First-principles data

According to DFT (LDA), tetragonal GeS₂ (P4₂/nmc) (+2% uniaxial deformation along [001]) has a computed band gap of 0.96 eV. Experimentally, unstrained GeS2 (amorphous) has an optical gap of 3.07 eV (298 K, Tauc gap). According to DFT-HSE06, monoclinic rubidium lanthanum indium oxide (Rb₂LaInO₄) (P2/m) has a computed band gap of 3.36 eV. According to HSE12s, rhombohedral Li₈SF₆ (R3̄) has a computed band gap of 6.51 eV. According to evGW0@r2SCAN, trigonal cesium lithium zirconium fluoride (CsLiZrF₆) (P312) (biaxially strained by -1.5% in the (0001) plane) has a computed band gap of 11.04 eV. According to PBEsol+DMFT, tetragonal thallium manganese chloride (Tl₃MnCl₅) (I4/mcm) has a computed band gap of 3.81 eV. According to HSE12s, rhombohedral In₇PAs₄Sb₂ (R3m) has a computed band gap of 0.00 eV. According to DFT-HSE06, monoclinic potassium nickel palladium sulfide (K₄NiPdS₄) (C2/m) has a computed band gap of 2.33 eV. At the revTPSS level, tetragonal Nb-Co-Al compound Nb₂Co₃Al₃ (P4mm) (+2.25% uniaxial deformation along [110]) shows a computed band gap of 0.00 eV. At the PBEsol+DMFT level, tetragonal Fe₅B₂Si (I4/mcm) (+2.4% uniaxial deformation along [100]) shows a computed band gap of 0.00 eV. As measured, unstrained Fe5B2Si (I4/mcm) has a band gap of 0 eV (metallic, no gap). At the MS1 level, Ge7Si6C (R3m) (at 12 GPa) shows a computed band gap of 0.00 eV. At the rev-vdW-DF2 level, trigonal Sn₃Ti₂SSe₉ (P3m1) (at the lattice parameters of Sn₃Zr₂SSe₉) (remark: doubtful: the gap is so narrow that the bands may be crossed or inverted) shows a computed band gap of 0.02 eV. At the DFT-HSE06 level, hexagonal CsSrCO₃F (P6̄m2) (biaxially strained by -1% in the (112̄0) plane) shows a computed band gap of 6.04 eV.